{"compound": "cubic niobium-tin", "method": "r²SCAN", "lattice parameter a [Å]": 5.303, "mass per unit volume [g/cc]": 8.853, "avg. NN distance r_NN [Å]": 2.730, "measured": "a = 5.3 Å (powder, Debye-Scherrer X-ray diffraction), density 8.95 g/cm³ (Cr3Si type)"}
{"compound": "Cd5S3SeTe", "space_group": "R3m", "method": "r²SCAN", "lattice parameter a [Å]": 3.968, "length of lattice vector c [Å]": 49.16, "mass per unit volume [g/cc]": 6.426, "avg. NN distance r_NN [Å]": 2.788, "d_min(Cd–first shell) [Å]": 2.744, "distance from cadmium to the furthest atom in its first coordination sphere [Å]": 2.996}
{"compound": "Sc2Ga4AlInO12", "space_group": "C2", "system": "uniaxially strained by -1% along [100]", "method": "r²SCAN", "lattice parameter a [Å]": 9.563, "cell length b [Å]": 9.084, "length of lattice vector c [Å]": 5.321, "mass per unit volume [g/cc]": 5.112, "avg. NN distance r_NN [Å]": 1.881, "d_min(Ga–first shell) [Å]": 1.822}
{"compound": "In6P3AsSb2", "space_group": "P3m1", "system": "uniaxially strained by +2% along [0001]", "method": "r²SCAN", "lattice parameter a [Å]": 4.331, "length of lattice vector c [Å]": 21.84, "mass per unit volume [g/cc]": 5.151, "avg. NN distance r_NN [Å]": 2.629, "d_min(P–first shell) [Å]": 2.572, "distance from phosphorus to the furthest atom in its first coordination sphere [Å]": 2.629}
{"compound": "PbCdS2", "space_group": "P3m1", "method": "r²SCAN", "lattice parameter a [Å]": 4.197, "length of lattice vector c [Å]": 7.853, "mass per unit volume [g/cc]": 5.319, "avg. NN distance r_NN [Å]": 2.617}
{"compound": "Zr3Pt2NiGe3", "space_group": "P3m1", "system": "+1% isotropic strain within the (11-20) plane", "method": "HSE", "lattice parameter a [Å]": 4.308, "length of lattice vector c [Å]": 10.59, "mass per unit volume [g/cc]": 9.256, "avg. NN distance r_NN [Å]": 2.591, "d_min(Pt–first shell) [Å]": 2.630, "distance from platinum to the furthest atom in its first coordination sphere [Å]": 2.709}
{"compound": "Zr5NbC5", "space_group": "C2/m", "system": "+0.75% uniaxial strain along [001]", "method": "r²SCAN", "lattice parameter a [Å]": 10.39, "cell length b [Å]": 4.658, "length of lattice vector c [Å]": 6.658, "mass per unit volume [g/cc]": 6.620, "avg. NN distance r_NN [Å]": 2.280, "d_min(C–first shell) [Å]": 2.251}
{"compound": "W5Ta", "space_group": "P4/mmm", "system": "+1% isotropic strain within the (001) plane", "method": "r²SCAN", "lattice parameter a [Å]": 3.219, "length of lattice vector c [Å]": 9.524, "mass per unit volume [g/cc]": 18.52, "avg. NN distance r_NN [Å]": 2.765, "d_min(Ta–first shell) [Å]": 2.801, "distance from tantalum to the furthest atom in its first coordination sphere [Å]": 2.801}